Computed values

* L10 iron platinum, under 1.5 GPa: WC density of states within about 0.2 eV of the Fermi level 0.672 states/eV per atom, mean Fermi velocity 4.911 10⁵ m/s, spin polarisation near the Fermi level -44.11 %, largest spin moment on one atom 3.004 μB; vs experiment: FePt (P4/mmm): ordered moment = 2.8 μB (for Fe, by neutron diffraction, on a bulk sample)
* Ni2InSb (nickel indium antimonide) in P4/mmm, no. 123: GGA-PBEsol (remark: doubtful) density of states within about 0.2 eV of the Fermi level 0.475 states/eV per atom
* Laves phase RbBi2, +2% (001) biaxial strain, out-of-plane dimension fixed: GGA-PBE (remark: doubtful: the k-mesh, or the interpolation on it, may be too coarse) density of states within about 0.2 eV of the Fermi level 0.675 states/eV per atom
* GeSiCSn in Pmn21, no. 31: r²SCAN density of states within about 0.2 eV of the Fermi level 0.259 states/eV per atom